Simulation summary

EAM (force field) run on TaMo7 intermetallic (P4/mmm), -2.4% axial strain in the [110] direction finished: volume = 16 Å³/atom
DFT (PBEsol) run on CsCuTlBi (R3m) finished: volume = 34 Å³/atom
r²SCAN+D3(BJ) run on C6H10Cl4N4Pt (P-1), pressure: 1.5 GPa finished: volume = 11 Å³/atom [experimental value: C6H10Cl4N4Pt (P-1) at ambient pressure: volume 12.15 Å³/atom (293 K, diffraction)]
HISS run on Pd6SbTe2 (I4mm), pressure: 10 GPa finished: volume = 18 Å³/atom
DFT (PBEsol) run on Ca4PbBi2O2 (Pmm2) finished: volume = 24 Å³/atom
HSE06 hybrid DFT run on Tl2ZnSnSe4 (thallium zinc tin selenide) (I-42m) finished: volume = 28 Å³/atom
r2SCAN meta-GGA run on Cs3NaS4 (Immm) finished: volume = 35 Å³/atom
HSE06 hybrid DFT run on CaZn5Se2Te4 (P3m1) finished: volume = 29 Å³/atom